DFT results

## Rb₂Ga₂PbSn (P4mm)
GGA-PBEsol results
E_form: -0.2 eV/atom

## U₂CoS₅ (C2/c), (001) in-plane biaxial strain of +4.5%
PET-OMat-S (machine-learned potential) results
cell volume per atom: 20 A^3/atom

## BaV₅O₈ (P4/m), fixed BaNb₅O₈ cell
r2SCAN meta-GGA results
avg. NN distance rNN: 1.966 Å
average V-site bond length (first coordination sphere): 2.058 Å

## SnCdZn₂O₄ (P3m1)
DFT-LDA results
E_form: -1.3 eV/atom

## C₇H₅Cl₂NO₂ (P1̄)
HSE06+D3(BJ) results
E_form: -0.2 eV/atom

## MgZn5STe3Se2 (Pm)
PET-OMat-S (machine-learned potential) results
cell volume per atom: 27 A^3/atom

## TaAl8 (I4/mmm)
PET-OMat-S (machine-learned potential) results
E_form: 0.0 eV/atom

## Re₃Si (Fm3̄m), fixed Ti₃Si cell
GGA-PBEsol results
remark: doubtful
Fermi velocity averaged over the Fermi surface: 3.526 10⁵ m/s

## HfAlS₂ (R3̄m)
r2SCAN meta-GGA results
calculated density: 5.370 g/cm3
avg. NN distance rNN: 2.499 Å
lattice parameter a: 3.452 Å
c-axis lattice parameter: 24.23 Å
⟨dNN⟩ (Al site, 2-fold coordination): 2.491 Å

## Mg3La3NiPd2 (P-62m), +2% biaxial strain in the (10-10) plane
r2SCAN meta-GGA results
cell volume per atom: 24 A^3/atom

## RuGaCl₆ (R3̄), (0001) in-plane biaxial strain of +3%
r2SCAN meta-GGA results
magnetic moment: 0.1 μB per atom

## C₂H₆Hg (P2₁/c), 1 GPa
rVV10 results
calculated energy gap: 3.9 eV

## PbMgSe₂ (Cm)
SCAN results
remark: doubtful: it includes the strain energy of another functional's geometry
energy difference ΔE with respect to the C2/m ordered configuration: -10.09 meV per atom

## Se2S (C2)
DFT-LDA results
electron effective mass m*: 0.28 m_e

## Zr₂Si₂CGe₃ (Cmm2)
r2SCAN meta-GGA results
calculated density: 5.199 g/cm3
avg. NN distance rNN: 2.217 Å
lattice parameter a: 5.472 Å
length of lattice vector b: 8.459 Å
c-axis lattice parameter: 6.467 Å
⟨dNN⟩ (Zr site, 4-fold coordination): 2.656 Å

## HgZn3Se4 (P-4m2)
Stillinger-Weber (force field) results
remark: without LO-TO splitting
ω_max(Γ): 329 1/cm

## lead zinc tungstate (Pb₂ZnWO₆) (Fm3̄m), fixed Ba₂ZnWO₆ cell
GGA-PBEsol results
remark: doubtful
direction-averaged hole mass mh (harmonic mean): 1.736 m_e

## LaCuSe2 (P63/mmc)
SevenNet-0 (machine-learned potential) results
cell volume per atom: 34 A^3/atom
expt.: LaCuSe2 (P21/c): volume 23.06 Å³/atom (diffraction)

## Hf₂PtNiSi₂ (R3m)
mBEEF results
cell volume per atom: 17 A^3/atom

## Ba₂HfSe₄ (P2₁/m), sheared by +1.12% between the [100] and [010] axes
r2SCAN meta-GGA results
strain energy Es: 0.036 meV per atom
stress in shear: 0.030 GPa

## C₁₁H₂₄Cl₆Tl₂Te₂ (P1̄)
HSE06+D3 results
calculated Eg (direct): 3.575 eV
direction-averaged hole mass mh (harmonic mean): 4.177 m_e

## cubic perovskite TlNiF₃ (Pm3̄m)
r2SCAN+rVV10 results
magnetic moment: 0.0 μB per atom
expt.: TlNiF3 (6H, P63/mmc): saturation moment per atom 0.084 μB (77 K)

## Pb₂Cd₂SnSe₅ (P1̄), ordered, space group P1̄, 50% unlike pairs
MACE-MPA-0 (machine-learned potential) results
energy difference ΔE with respect to the C2/m ordered configuration: -4.498 meV per atom

## lead metavanadate (PbV₂O₆) (Pmma)
M08-SO results
calculated energy gap: 3.9 eV
expt.: PbV2O6 (Pnma): band gap 2.6 eV

## Hf₃S₄SeTe (P3m1), (0001) in-plane biaxial strain of +0.8%
DFT-LDA results
electronic DOS in a window of about ±0.2 eV centered on the Fermi energy: 0.202 states/eV per atom

## FeCo₂Ge₄ (C2/m)
MACE-MPA-0 (machine-learned potential) results
cell volume per atom: 15 A^3/atom

## MoCo₄Al₅ (P4/mmm), (100) in-plane biaxial strain of -2%
r2SCAN meta-GGA results
cell volume per atom: 12 A^3/atom

## Ta4Ni (I4/m)
DFT-LDA results
electronic DOS in a window of about ±0.2 eV centered on the Fermi energy: 1.081 states/eV per atom

## Zr₃Rh₂Ga₄ (P6̄), 8 GPa
HSE06 hybrid DFT results
cell volume per atom: 16 A^3/atom

## HfTi₇O₁₆ (P1), [001] axis strained uniaxially by -1%
GW (G0W0 from r2SCAN) results
calculated energy gap: 3.9 eV

## SrCa₃Ru₂Ga₂ (Cm), sheared by +3.38% between the [010] and [100] axes
SG4 results
electronic DOS in a window of about ±0.4 eV centered on the Fermi energy: 0.684 states/eV per atom

## Co₃BiO₈ (R3̄m), 20 GPa
r2SCAN meta-GGA results
cell volume per atom: 10 A^3/atom